Simulation summary

[PBEsol] Ti3Ir (space group Fm-3m) (remark: not the ground state): relative energy vs. the Pm-3n polymorph = 48.52 meV atom⁻¹, ν_VRH = 0.334, longitudinal sound speed in the polycrystalline material = 5.375 km s⁻¹, transverse sound velocity vt of the polycrystalline aggregate = 2.682 km s⁻¹, Debye characteristic temperature from elastic data = 363.2 K; vs experiment: Ti3Ir (Pm-3n): Debye temperature = 238 K (calorimetric, specific heat)
[RPA@r2SCAN] Ta (space group Fm-3m): relative energy vs. the Pm-3n polymorph = 208.1 meV atom⁻¹
[PET-OMat-S (machine-learned potential)] W (space group P6_3/mmc): relative energy vs. the Pm-3n polymorph = 391.4 meV atom⁻¹